{"compound": "Sr2NiO4", "space_group": "Fd-3m, No. 227", "method": "r2SCAN+U", "remark": "metallic, and in good metals electrons carry most of the heat", "ratio of bulk to shear moduli (K/G)": 2.86, "longitudinal speed of sound [km s⁻¹]": 5.71, "shear sound velocity [km s⁻¹]": 2.79, "mean sound speed [km s⁻¹]": 3.13, "θ_Debye [K]": 375, "amorphous limit of the lattice thermal conductivity [W/m-K]": 1.0}
{"compound": "sulvanite-type Cu3NbSe4", "method": "r²SCAN", "ratio of bulk to shear moduli (K/G)": 1.54, "longitudinal speed of sound [km s⁻¹]": 3.61, "shear sound velocity [km s⁻¹]": 2.13, "mean sound speed [km s⁻¹]": 2.36, "θ_Debye [K]": 248, "amorphous limit of the lattice thermal conductivity [W/m-K]": 0.55}
{"compound": "SrFe2As2", "space_group": "I4/mmm, No. 139", "method": "r²SCAN", "ratio of bulk to shear moduli (K/G)": 1.88, "longitudinal speed of sound [km s⁻¹]": 4.25, "shear sound velocity [km s⁻¹]": 2.37, "mean sound speed [km s⁻¹]": 2.64, "θ_Debye [K]": 290, "amorphous limit of the lattice thermal conductivity [W/m-K]": 0.68, "experiment": "Debye temperature 245 K (in the distorted spin-density-wave phase, from the low-temperature heat capacity, on a single crystal)"}
{"compound": "V6Mo5Sb", "space_group": "Immm", "method": "r²SCAN", "remark": "metallic, and in good metals electrons carry most of the heat", "ratio of bulk to shear moduli (K/G)": 2.73, "longitudinal speed of sound [km s⁻¹]": 6.22, "shear sound velocity [km s⁻¹]": 3.08, "mean sound speed [km s⁻¹]": 3.46, "θ_Debye [K]": 421, "amorphous limit of the lattice thermal conductivity [W/m-K]": 1.1}
{"compound": "ScHfNiIr", "space_group": "F-43m, No. 216", "method": "r²SCAN", "remark": "metallic, and in good metals electrons carry most of the heat", "ratio of bulk to shear moduli (K/G)": 3.11, "longitudinal speed of sound [km s⁻¹]": 4.43, "shear sound velocity [km s⁻¹]": 2.10, "mean sound speed [km s⁻¹]": 2.36, "θ_Debye [K]": 277, "amorphous limit of the lattice thermal conductivity [W/m-K]": 0.74}
{"compound": "V8W3Al", "space_group": "R3m", "method": "r²SCAN", "remark": "metallic, and in good metals electrons carry most of the heat", "ratio of bulk to shear moduli (K/G)": 2.94, "longitudinal speed of sound [km s⁻¹]": 5.69, "shear sound velocity [km s⁻¹]": 2.75, "mean sound speed [km s⁻¹]": 3.09, "θ_Debye [K]": 382, "amorphous limit of the lattice thermal conductivity [W/m-K]": 1.1}
{"compound": "TaMoC", "space_group": "P3m1", "method": "r²SCAN", "remark": "metallic, and in good metals electrons carry most of the heat", "ratio of bulk to shear moduli (K/G)": 1.73, "longitudinal speed of sound [km s⁻¹]": 6.32, "shear sound velocity [km s⁻¹]": 3.61, "mean sound speed [km s⁻¹]": 4.01, "θ_Debye [K]": 507, "amorphous limit of the lattice thermal conductivity [W/m-K]": 1.4}
{"compound": "CaAu6Zn4", "space_group": "P-6m2", "method": "r²SCAN", "remark": "metallic, and in good metals electrons carry most of the heat", "ratio of bulk to shear moduli (K/G)": 7.88, "longitudinal speed of sound [km s⁻¹]": 3.16, "shear sound velocity [km s⁻¹]": 1.04, "mean sound speed [km s⁻¹]": 1.19, "θ_Debye [K]": 135, "amorphous limit of the lattice thermal conductivity [W/m-K]": 0.43}
{"compound": "Au5Zn", "space_group": "P4/mmm, No. 123", "method": "r²SCAN", "remark": "metallic, and in good metals electrons carry most of the heat", "ratio of bulk to shear moduli (K/G)": 7.84, "longitudinal speed of sound [km s⁻¹]": 3.16, "shear sound velocity [km s⁻¹]": 1.04, "mean sound speed [km s⁻¹]": 1.19, "θ_Debye [K]": 138, "amorphous limit of the lattice thermal conductivity [W/m-K]": 0.44}
{"compound": "MgGa4O7", "space_group": "C2/c, No. 15", "method": "r²SCAN", "ratio of bulk to shear moduli (K/G)": 2.69, "longitudinal speed of sound [km s⁻¹]": 6.36, "shear sound velocity [km s⁻¹]": 3.17, "mean sound speed [km s⁻¹]": 3.56, "θ_Debye [K]": 459, "amorphous limit of the lattice thermal conductivity [W/m-K]": 1.3}
{"compound": "Sc6AuZn5", "space_group": "Cmmm, No. 65", "method": "r²SCAN", "remark": "metallic, and in good metals electrons carry most of the heat", "ratio of bulk to shear moduli (K/G)": 1.76, "longitudinal speed of sound [km s⁻¹]": 5.10, "shear sound velocity [km s⁻¹]": 2.90, "mean sound speed [km s⁻¹]": 3.22, "θ_Debye [K]": 362, "amorphous limit of the lattice thermal conductivity [W/m-K]": 0.86}
{"compound": "BaPtF6", "space_group": "R-3m, No. 166", "method": "r²SCAN", "ratio of bulk to shear moduli (K/G)": 2.31, "longitudinal speed of sound [km s⁻¹]": 3.79, "shear sound velocity [km s⁻¹]": 1.99, "mean sound speed [km s⁻¹]": 2.22, "θ_Debye [K]": 270, "amorphous limit of the lattice thermal conductivity [W/m-K]": 0.72}
{"compound": "La3MgAg4", "space_group": "P4/mmm", "method": "r²SCAN", "remark": "metallic, and in good metals electrons carry most of the heat", "ratio of bulk to shear moduli (K/G)": 4.99, "longitudinal speed of sound [km s⁻¹]": 3.11, "shear sound velocity [km s⁻¹]": 1.24, "mean sound speed [km s⁻¹]": 1.40, "θ_Debye [K]": 142, "amorphous limit of the lattice thermal conductivity [W/m-K]": 0.36}
{"compound": "ScVFe", "space_group": "Imma, No. 74", "method": "r²SCAN", "remark": "metallic, and in good metals electrons carry most of the heat", "ratio of bulk to shear moduli (K/G)": 1.82, "longitudinal speed of sound [km s⁻¹]": 5.72, "shear sound velocity [km s⁻¹]": 3.22, "mean sound speed [km s⁻¹]": 3.58, "θ_Debye [K]": 424, "amorphous limit of the lattice thermal conductivity [W/m-K]": 1.1}
{"compound": "C10H14N2O8P2Zn2", "space_group": "P21/c, No. 14", "method": "r2SCAN+rVV10", "ratio of bulk to shear moduli (K/G)": 2.98, "longitudinal speed of sound [km s⁻¹]": 3.98, "shear sound velocity [km s⁻¹]": 1.91, "mean sound speed [km s⁻¹]": 2.15, "θ_Debye [K]": 296, "amorphous limit of the lattice thermal conductivity [W/m-K]": 0.92}
{"compound": "Zr3Ni4As4", "space_group": "Pm, No. 6", "method": "r²SCAN", "remark": "metallic, and in good metals electrons carry most of the heat", "ratio of bulk to shear moduli (K/G)": 2.13, "longitudinal speed of sound [km s⁻¹]": 5.56, "shear sound velocity [km s⁻¹]": 2.99, "mean sound speed [km s⁻¹]": 3.33, "θ_Debye [K]": 393, "amorphous limit of the lattice thermal conductivity [W/m-K]": 1.0}
{"compound": "Pd3Pt4Cu", "space_group": "C2/m, No. 12", "method": "r²SCAN", "remark": "metallic, and in good metals electrons carry most of the heat", "ratio of bulk to shear moduli (K/G)": 3.55, "longitudinal speed of sound [km s⁻¹]": 4.35, "shear sound velocity [km s⁻¹]": 1.97, "mean sound speed [km s⁻¹]": 2.22, "θ_Debye [K]": 270, "amorphous limit of the lattice thermal conductivity [W/m-K]": 0.77}
{"compound": "SrAlO(BO3)", "space_group": "Pccn, No. 56", "method": "r²SCAN", "ratio of bulk to shear moduli (K/G)": 2.42, "longitudinal speed of sound [km s⁻¹]": 5.63, "shear sound velocity [km s⁻¹]": 2.91, "mean sound speed [km s⁻¹]": 3.26, "θ_Debye [K]": 405, "amorphous limit of the lattice thermal conductivity [W/m-K]": 1.1}
{"compound": "LaInGe2", "space_group": "P4/mmm", "method": "r²SCAN", "remark": "metallic, and in good metals electrons carry most of the heat", "ratio of bulk to shear moduli (K/G)": 1.83, "longitudinal speed of sound [km s⁻¹]": 4.06, "shear sound velocity [km s⁻¹]": 2.28, "mean sound speed [km s⁻¹]": 2.54, "θ_Debye [K]": 264, "amorphous limit of the lattice thermal conductivity [W/m-K]": 0.58}
{"compound": "Y2Pt4Ga3Ge", "space_group": "P-4m2, No. 115", "method": "r²SCAN", "remark": "metallic, and in good metals electrons carry most of the heat", "ratio of bulk to shear moduli (K/G)": 3.34, "longitudinal speed of sound [km s⁻¹]": 4.27, "shear sound velocity [km s⁻¹]": 1.97, "mean sound speed [km s⁻¹]": 2.22, "θ_Debye [K]": 252, "amorphous limit of the lattice thermal conductivity [W/m-K]": 0.66}
{"compound": "Mg5Rh2", "space_group": "R-3m", "method": "r²SCAN", "remark": "metallic, and in good metals electrons carry most of the heat", "ratio of bulk to shear moduli (K/G)": 1.88, "longitudinal speed of sound [km s⁻¹]": 5.24, "shear sound velocity [km s⁻¹]": 2.93, "mean sound speed [km s⁻¹]": 3.26, "θ_Debye [K]": 375, "amorphous limit of the lattice thermal conductivity [W/m-K]": 0.92}
{"compound": "Na2MgHf2S6", "space_group": "C2/m", "method": "r²SCAN", "ratio of bulk to shear moduli (K/G)": 1.52, "longitudinal speed of sound [km s⁻¹]": 4.41, "shear sound velocity [km s⁻¹]": 2.61, "mean sound speed [km s⁻¹]": 2.89, "θ_Debye [K]": 309, "amorphous limit of the lattice thermal conductivity [W/m-K]": 0.69}
{"compound": "Ca2CoRhO6", "space_group": "P-1, No. 2", "method": "r2SCAN+U", "ratio of bulk to shear moduli (K/G)": 2.68, "longitudinal speed of sound [km s⁻¹]": 7.10, "shear sound velocity [km s⁻¹]": 3.54, "mean sound speed [km s⁻¹]": 3.97, "θ_Debye [K]": 528, "amorphous limit of the lattice thermal conductivity [W/m-K]": 1.6}
{"compound": "CsFe2As2", "space_group": "I4/mmm, No. 139", "method": "r²SCAN", "ratio of bulk to shear moduli (K/G)": 1.42, "longitudinal speed of sound [km s⁻¹]": 3.57, "shear sound velocity [km s⁻¹]": 2.15, "mean sound speed [km s⁻¹]": 2.38, "θ_Debye [K]": 244, "amorphous limit of the lattice thermal conductivity [W/m-K]": 0.52, "experiment": "Debye temperature 275 K (ThCr2Si2-type tetragonal, single crystal, calorimetric, specific heat)"}